FeO4 (I-42m, tetragonal), at 6 GPa; PET-OMat-S+D3(BJ) (machine-learned potential) (remark: without LO-TO splitting); ω_max(Γ) 811 1/cm
ordered NbTe0.5Se1.5 (P3m1, trigonal); rVV10 (remark: without LO-TO splitting); ω_max(Γ) 273 1/cm
Cu2Ti3 (I4/mmm, tetragonal), at 4 GPa; HSE06 hybrid DFT (remark: without LO-TO splitting); ω_max(Γ) 301 1/cm
MoSTe (F-43m); DFT (PBEsol) (remark: without LO-TO splitting); ω_max(Γ) 429 1/cm
Cu3Au-type InPt3, +3.6% uniaxial strain along [001]; PET-OMat-S (machine-learned potential) (remark: without LO-TO splitting); ω_max(Γ) 174 1/cm
AgY2O2 (I4/mmm, tetragonal); HSE06 hybrid DFT (remark: without LO-TO splitting); ω_max(Γ) 523 1/cm
pyrite-type germanium oxide; MACE-MPA-0 (machine-learned potential) (remark: without LO-TO splitting); ω_max(Γ) 641 1/cm [lab value: GeO2 (rutile-type, P42/mnm): highest zone-centre phonon = 873 cm⁻¹ (300 K, micro-Raman spectroscopy)]
SnGaSb (P-3m1, trigonal), +3% uniaxial strain along [1-100], other dimensions held; MACE-MPA-0 (machine-learned potential) (remark: without LO-TO splitting); ω_max(Γ) 198 1/cm
BaFr2Cl4 (I4/mmm, tetragonal); r2SCAN meta-GGA (remark: without LO-TO splitting); ω_max(Γ) 228 1/cm
SnTi2 (I4/mmm, tetragonal); r2SCAN meta-GGA (remark: without LO-TO splitting); ω_max(Γ) 268 1/cm
ordered ZrS0.5Se0.5Te (Imm2, orthorhombic); r2SCAN meta-GGA (remark: without LO-TO splitting); ω_max(Γ) 272 1/cm
magnesium molybdate (MgMoO4) (I4_1/amd, tetragonal); DFT (PBEsol) (remark: without LO-TO splitting); ω_max(Γ) 948 1/cm